When the body-centered cubic Ag3O4P (110) surface is calculated with r²SCAN, the surface energy is 0.5 J/m2.
We ran r²SCAN on F2Hf2N3Sc2 (R-3m, No. 166) and found that its shear modulus is 69 GPa and its Young's modulus is 166 GPa.
We ran r²SCAN on Sn4Os3O14 (Pnnm) and found that its shear modulus is 104 GPa and its Young's modulus is 271 GPa.
When Ge53Pb (F-43m, No. 216) (element: Pb) is calculated with r2SCAN, harmonic, the lowest optical phonon at Γ (negative if imaginary) by r2SCAN is 48 cm⁻¹, the highest phonon at Γ without the LO shift by r2SCAN is 293 cm⁻¹, the most imaginary phonon (negative, or 0 if there is none) by r2SCAN is 0 cm⁻¹, the top of the phonon spectrum by r2SCAN is 293 cm⁻¹, the mean phonon frequency by r2SCAN is 188 cm⁻¹ and the ratio of the lowest phonon gap's upper edge to its lower (1 if there is no gap) by r2SCAN is 1.
We ran HSE06 on InO8P2Sc (I-4m2, No. 119) and found that its calculated band gap is 6.0 eV.
When GaGe5Sb4Te2Ti6 (Pmm2, No. 25) is calculated with r²SCAN, the formation energy is -0.5 eV/atom.
When K12Hg2AsTe5 (R-3m) is calculated with r2SCAN+rVV10, the formation energy is -1.0 eV/atom.
We ran r²SCAN on As2Rh2Tl (I4/mmm, No. 139) (face: (0 0 1)) and found that its mean surface energy of the equilibrium shape is 0.38 J/m², its share of the equilibrium shape on its main form of face is 68 %, its flatness of the equilibrium shape is 5.14, its elongation of the equilibrium shape is 1, its sphericity of the equilibrium shape is 0.62 and its formation energy of a 5 nm particle is -0.321 eV per atom.
When CsLiO (P4/nmm) is calculated with G₀W₀@r2SCAN (with r2SCAN's spin-orbit coupling added), the calculated least direct gap by G0W0 with spin-orbit coupling is 3.90 eV and the calculated excess of the least direct gap over the band gap by G0W0 with spin-orbit coupling is 0.05 eV.
When Ca7Co4N12Na5 (Pm, No. 6) is calculated with HSE06, the calculated least direct gap is 1.40 eV.
When the AgBiP2S6 (100) surface (P2_1, No. 4) is calculated with r2SCAN+rVV10, the ionization energy is 6.2 eV.
When ternary skutterudite Ge3Ir2S3 (R-3) is calculated with a search for surface states (r2SCAN) (remark: may differ on a face or cut of like energy), the calculated part of the gap that surface states fill is 0.62 eV, the calculated reach of filled surface states into the gap is 0.00 eV and the calculated reach of empty surface states into the gap is 0.62 eV.
We ran PBEsol on the B2C2Mg (112) surface (Cmce, No. 64) and found that its surface energy is 1.9 J/m2.
When PbO (Pnma) is calculated with r²SCAN, the shear modulus is 10 GPa and the Young's modulus is 25 GPa.
We ran r2SCAN+rVV10 on ordered Mg0.2Hg0.8S (I-4, No. 82) and found that its volume is 25 Å³/atom.
When PtTl2 (I4/mcm, No. 140) is calculated with r2SCAN+rVV10, the shear modulus is 26 GPa and the Young's modulus is 70 GPa.
When Ca3P2 (R-3c, No. 167) is calculated with r²SCAN, the shear modulus is 21 GPa and the Young's modulus is 54 GPa.
When orthorhombic S2Si is calculated with r2SCAN+D4, the volume is 25 Å³/atom. In the lab, it shows a volume of 24.96 Å³/atom (diffraction).
We ran r²SCAN on the tetragonal O4SrW (001) surface and found that its ionization energy is 7.5 eV.
We ran r²SCAN on ordered HfZnGe0.5Si0.5 (Pmn2_1, No. 31) and found that its density is 10.01 g/cm³, its energy above competing phases is 51 meV/atom, its cohesive energy is 4.50 eV/atom and its states at Fermi level is 0.15 per eV per atom.
We ran r2SCAN+U on Cm2MoO6 (C2/c) and found that its density is 9.17 g/cm³ and its energy above competing phases is -54 meV/atom.
When the (001) surface of Ti2RuCu2 (I4/mmm) is calculated with r²SCAN, the surface energy is 2.2 J/m2.
When 6H-BaTcO3 (P63/mmc) is calculated with r2SCAN (on a learned potential's structures, which DFT didn't relax again where its forces were small, with any size correction from that potential's own relaxations), the migration barrier for interstitial Cu along the easiest path is 2.06 eV.
We ran r²SCAN on In2Ru4Ta3 (I4/mmm, No. 139) and found that its formation energy is -0.3 eV/atom.